First-principles data

According to r2SCAN+rVV10, NaPrF₄ (space group P3, no. 143) has a formation energy of -4.02 eV atom⁻¹. As measured, NaPrF4 (alloy, P-6) has a formation enthalpy of -2290 kJ/mol (298 K, oxide melt solution calorimetry).
According to DFT (r2SCAN), NaSrBi (space group P6₃/mmc, no. 194) has a formation energy of -0.85 eV atom⁻¹.
According to r2SCAN+rVV10, La₂YGa (space group P4/mmm, no. 123) has a formation energy of -0.29 eV atom⁻¹.
According to DFT (r2SCAN), Ti₃CAs (space group Cmcm, no. 63) has a formation energy of -1.03 eV atom⁻¹.
At the DFT (r2SCAN) level, osmium disilicide (space group C2/m, no. 12) shows a formation energy of -0.41 eV atom⁻¹. Experiment gives OsSi2 (Cmce) a formation enthalpy of -24.6 kcal/mol (298 K).
According to r2SCAN+rVV10, BaPoI (space group P4/nmm, no. 129) has a formation energy of -1.68 eV atom⁻¹.
At the DFT (r2SCAN) level, rhombohedral arsenic telluride shows a formation energy of 0.02 eV atom⁻¹. Experimentally, As2Te3 (monoclinic, C2/m) has a formation enthalpy of -37.7 kJ/mol, or -0.0781 eV/atom (298.15 K).
According to DFT (r2SCAN), Y₂SiO₄(CO₃) (space group P-1, no. 2) has a formation energy of -3.11 eV atom⁻¹.
According to DFT (r2SCAN), CsBeP (space group Cmcm, no. 63) has a formation energy of -0.41 eV atom⁻¹.
At the r2SCAN+rVV10 level, ZrTe₄ (space group P4/mcc, no. 124) shows a formation energy of -0.66 eV atom⁻¹.
At the DFT (r2SCAN) level, MgZn₃Ti₂O₈ (space group P222₁, no. 17) shows a formation energy of -2.58 eV atom⁻¹.
According to DFT (r2SCAN), Li2PtSi3 (space group P63/mmc) has a formation energy of -0.53 eV atom⁻¹.
At the DFT (r2SCAN) level, Gd₂H₄S (space group R-3m, no. 166) shows a formation energy of -1.15 eV atom⁻¹.
At the r2SCAN+rVV10 level, rubidium disulfide (space group Immm, no. 71) shows a formation energy of -1.09 eV atom⁻¹.
According to DFT (r2SCAN), LiCaCd (space group Cmcm) has a formation energy of -0.26 eV atom⁻¹.
According to HSE06+D3, In₃AsSe₂S (space group Cm, no. 8) has a formation energy of -0.54 eV atom⁻¹.
According to DFT (r2SCAN), zinc germanium phosphide (space group Pna2₁, no. 33) has a formation energy of -0.28 eV atom⁻¹. Experimentally, ZnGeP2 (I-42d) has a formation enthalpy of -96.7 kJ/mol.
According to DFT (r2SCAN), TiPN₃ (space group Pc, no. 7) has a formation energy of -0.96 eV atom⁻¹.
At the DFT (r2SCAN) level, Li₂MgIr (space group P-43m, no. 215) shows a formation energy of -0.15 eV atom⁻¹.
At the DFT (r2SCAN) level, ThCuSbO (space group P4/nmm, no. 129) shows a formation energy of -1.90 eV atom⁻¹.
At the r2SCAN+rVV10 level, Rb₂TeBr₄ (space group P4/mmm, no. 123) shows a formation energy of -1.28 eV atom⁻¹.
According to r2SCAN+rVV10, KCuS (space group Pnma, no. 62) has a formation energy of -0.83 eV atom⁻¹.
At the DFT (r2SCAN) level, LiW₄O₈ (space group P-4, no. 81) shows a formation energy of -1.92 eV atom⁻¹.
According to r2SCAN+rVV10, actinium iodide (space group Cmcm, no. 63) has a formation energy of -1.84 eV atom⁻¹.
At the r2SCAN+rVV10 level, B2 lanthanum antimonide shows a formation energy of -1.22 eV atom⁻¹. In the lab, LaSb (NaCl type, Fm-3m) shows a formation enthalpy of -70.8 kcal/mol.
At the DFT (r2SCAN) level, Y2Sc2Ge2C (space group I4/mmm) shows a formation energy of -1.01 eV atom⁻¹.
According to DFT (r2SCAN), barium pyroarsenate (space group C2, no. 5) has a formation energy of -2.20 eV atom⁻¹.
At the DFT (r2SCAN) level, Mg₂Tl (space group I4₁/amd, no. 141) shows a formation energy of -0.03 eV atom⁻¹.
According to DFT (r2SCAN), ZrPtSn (space group F-43m, no. 216) has a formation energy of -0.34 eV atom⁻¹.
According to r2SCAN+rVV10, Nb2BS (space group P63/mmc) has a formation energy of -1.04 eV atom⁻¹.
At the DFT (r2SCAN) level, LaRu₃B₂ (space group P6/mmm, no. 191) shows a formation energy of -0.44 eV atom⁻¹.
According to DFT (r2SCAN), Ti₂NbGeC₂ (space group P6₃/mmc, no. 194) has a formation energy of -0.86 eV atom⁻¹.